We ran MS1 on the HgZn2SSe2 (010) surface in Imm2 (8.1 Å film) (remark: doubtful: it includes the strain energy of another functional's geometry) and found that its surface energy is 0.27 J/m2.

When a substitutional antimony impurity at the tellurium site in Mg2SiTe4 in I-42m (1 in 20) is calculated with DFT-PBEsol, the net spin moment of the cell is 1 μB and the largest spin moment on one atom is 0.281 μB.

When a substitutional cadmium impurity at the aluminum site (6-fold site) in mullite-type Bi2Al4O9 (1 in 8) is calculated with r2SCAN0 (remark: doubtful), the calculated widest gap near the Fermi level is 3.700 eV, the net spin moment of the cell is 0.000 μB and the largest spin moment on one atom is 0.000 μB.

When a neutral tantalum-on-lead antisite in Pb2AlTaO6 in R-3 (40-atom cell, from the pure elements) is calculated with MACE-MPA-0 (machine-learned potential), the formation energy is 1.25 eV.

We ran HISS on a neutral Te vacancy (site 3 of 4) in Th7Te12 in P-6 (38-atom cell) and found that its density of states within about 0.4 eV of the Fermi level is 0.249 states/eV per atom.

We ran DFT-HSE06 on HgAsP in R3m (remark: doubtful) and found that its calculated smallest direct gap is 1.380 eV.

We ran MACE-MPA-0 (machine-learned potential) on the Co7Cu (100) surface in Imm2 (3.7 Å film) and found that its surface energy is 2.50 J/m2.

We ran r2SCAN+D3(BJ) on Sc3S4 in P-1 and found that its density of states within about 0.4 eV of the Fermi level is 0.304 states/eV per atom.

When the Nb3W2Mo2 (10-11) surface in R-3m (3.8 Å film) is calculated with DFT-r2SCAN, the work function is 4.05 eV.

When Mg2CdZn3S6 in P31m is calculated with DFT (LDA) (remark: doubtful: it includes the strain energy of another functional's geometry), the formation energy is -1.05 eV/atom.

We ran DFT-PBEsol on a neutral vanadium self-interstitial in W2TiVO8 in Pmm2 (24-atom cell) and found that its density of states within about 0.4 eV of the Fermi level is 0.554 states/eV per atom, its spin polarisation near the Fermi level is 15.90 %, its net spin moment of the cell is 4.684 μB and its largest spin moment on one atom is 1.332 μB.

When scheelite-type SrMoO4 in I41/a is calculated with DFT-HSE06, the calculated widest gap near the Fermi level is 5.256 eV and the calculated gap between filled and empty levels is 5.256 eV.

When a substitutional beryllium impurity at the copper site in L10 AuCu in P4/mmm (1 in 16) is calculated with DFT-r2SCAN, the density of states within about 0.4 eV of the Fermi level is 0.281 states/eV per atom.

We ran DFT (LDA) on the (100) surface of MoP2 in Cmc21 (6.2 Å film) and found that its work function is 4.59 eV.

When a substitutional sulfur impurity at the arsenic site (next to 3 As and 1 Fe) in FeAs4 in C2/m (1 in 24) is calculated with DFT-HSE06, the calculated widest gap near the Fermi level is 0.281 eV and the calculated gap between filled and empty levels is 0.000 eV.

When undoped BaGe7P12 (R-3) is measured, the band gap is 1.6 eV (powder, diffuse reflectance). When a substitutional tin impurity at the germanium site (6-fold site) in BaGe7P12 in R-3 (1 in 14) is calculated with optB88-vdW, the calculated widest gap near the Fermi level is 1.133 eV and the calculated gap between filled and empty levels is 1.133 eV.